Task: estimate the MACE-MPA-0 (machine-learned potential) result for CdZn3SeTe3 [P3m1] (under an applied pressure of 1.5 GPa).
Answer: volume per atom 29.1 Å³/atom

Q: What does LDA give for MnPtNi2 [Cmmm] (remark: not the ground state)?
A: The average DOS within approximately ±0.2 eV of the Fermi level is 1.001 states/eV per atom, the average vF is 2.947 10⁵ m/s, the spin polarisation in the vicinity of the Fermi level is 0.49 % and the highest spin magnetic moment among all atomic sites is 3.358 μ_B.

Task: estimate the PBEsol result for NaFeHf2O6 [Amm2] (remark: not the ground state).
Answer: E_form -2.51 eV per atom

Task: estimate the B3LYP result for Cs2MnNiI6 [P-3m1] (-3.6% uniaxial strain along [1-100]).
Answer: highest spin magnetic moment among all atomic sites 4.450 μ_B

Task: estimate the PBE+D3(BJ) result for Al2NP [P-6m2].
Answer: E_form 0.07 eV per atom

Q: What does PBEsol give for ScY [R-3m]?
A: The average DOS within approximately ±0.2 eV of the Fermi level is 1.719 states/eV per atom and the average vF is 2.655 10⁵ m/s.

Q: What does SevenNet-l3i5 (machine-learned potential) give for Ruddlesden–Popper Li2SrTa2O7 [I4/mmm] (+1.2% biaxial strain parallel to (001))?
A: The elastic strain energy is 3.676 meV per atom and the direction-averaged in-plane stress σip (positive for tension) is 3.958 GPa.

Q: What does PBEsol give for anatase titanium dioxide [I41/amd]?
A: The a-axis lattice constant is 3.773 Å, the c is 9.564 Å, the mass density is 3.896 g cm⁻³ and the mean distance to the closest neighbouring atom is 1.930 Å.
Experiment gives TiO2 (I41/amd) a = 3.782, c = 9.502 Å (anatase, single crystal, diffraction) and a density of 3.84 g/cm³ (anatase, theoretical density).

Task: estimate the LDA result for BaCd2P2 [P-3m1].
Answer: calculated minimum direct energy gap 0.581 eV
As measured, it has a band gap of 1.46 eV (powder, photoluminescence).

Q: What does PBEsol give for TiGe3O8 [Cmmm]?
A: The lowest q = 0 optical phonon frequency ν_opt (minus sign if imaginary) is 119.0 cm-1 and the one-third of the trace of the high-frequency dielectric tensor is 5.211.

Task: estimate the PBE result for ZrSi5C6 [P3m1].
Answer: electron effective mass 0.33 m_e

Task: estimate the PBEsol result for Ta2W2MoN5 [C2] (under an applied pressure of 8 GPa).
Answer: a-axis lattice constant 6.366 Å, unit-cell edge length b 4.954 Å, c 6.389 Å, mass density 14.76 g cm⁻³, mean distance to the closest neighbouring atom 2.163 Å and shortest bond length from N to its first coordination sphere 2.158 Å

Q: What does SevenNet-0 (machine-learned potential) give for AuAlAsBr [R3m]?
A: The volume per atom is 26.2 Å³/atom.

Task: estimate the PET-OMat-S (machine-learned potential) result for Rb2CuAsCl6 [P-3m1].
Answer: E_form -1.30 eV per atom

Task: estimate the r2SCAN result for FeCoB2 [P21/m].
Answer: total magnetic moment per atom 0.31 μB per atom

Task: estimate the r2SCAN+rVV10 result for SnGeO2 [P4/nmm].
Answer: electron effective mass 0.26 m_e

Q: What does rev-vdW-DF2 give for Pb3GeO4 [Cm] (under an applied pressure of 3 GPa)?
A: The electron effective mass is 0.29 m_e.

Q: What does PET-OMat-S (machine-learned potential) give for RuCo2NiSi8 [R3m]?
A: The volume per atom is 13.5 Å³/atom.

Q: What does LDA give for Nb4GeC3 [P-43m] (remark: without LO-TO splitting)?
A: The highest Γ-point phonon frequency is 653 cm-1.

Q: What does GW (G0W0@PBE) give for MgZnO2 [P-4m2] (-3% biaxial strain in (001), no Poisson relaxation)?
A: The calculated band gap is 4.12 eV.
In experiments on Mg0.5Zn0.5O (alloy), the band gap is 4.5 eV (film, metastable solid solution).

Q: What does HSE06 give for pre-perovskite lead titanate [I4/m]?
A: The calculated minimum direct energy gap is 3.655 eV.

Task: estimate the LDA result for Sn4SiGe3 [P3m1].
Answer: E_form 0.06 eV per atom

Task: estimate the revTPSS result for CdHg5Te6 [Pm] (remark: doubtful: it includes the strain energy of another functional's geometry).
Answer: E_form -0.14 eV per atom

Task: estimate the GW (G0W0@PBE) result for tetragonal hafnium oxide (-2% biaxial strain parallel to (110)).
Answer: calculated minimum direct energy gap 6.286 eV
Experimentally, unstrained HfO2 (phase not stated) has a smallest direct gap of 5.9 eV.

Task: estimate the LDA result for MnFe2PtCo8 [Pmm2].
Answer: total magnetic moment per atom 1.09 μB per atom

Q: What does LDA give for β-dichromium nitride (-0.75% biaxial strain parallel to (0001))?
A: The calculated band gap is 0.00 eV.
In experiments on unstrained Cr2N (P-31m), the band gap is 0 eV (metallic, no gap).

Q: What does PBEsol give for In2AlN3 [Cmc21] (+1.5% biaxial strain parallel to (100))?
A: The electron effective mass is 0.09 m_e.

Task: estimate the BKS (force field) result for α-quartz SiO2 [P3221].
Answer: relative energy E_rel (reference: Fddd structure) -28.54 meV per atom

Q: What does PBEsol give for Pb2SnTiO6 [Pmm2]?
A: The calculated band gap is 2.14 eV.

Q: What does MACE-MPA-0 (machine-learned potential) give for Li2TaNbO6 [R-3] (uniaxial ε_[11-20] = +3%, ε⊥ = 0)?
A: The elastic strain energy is 7.945 meV per atom and the σ_uniaxial (tensile > 0) is 7.538 GPa.

Task: estimate the SevenNet-0 (machine-learned potential) result for a 2D form of Cd2ZnCl6 (ε_biax = +1.2% in plane).
Answer: lowest q = 0 optical phonon frequency ν_opt (minus sign if imaginary) 39.41 cm-1

Q: What does PBEsol give for Sc3AlIn2N6 [P31m]?
A: The volume per atom is 13.7 Å³/atom.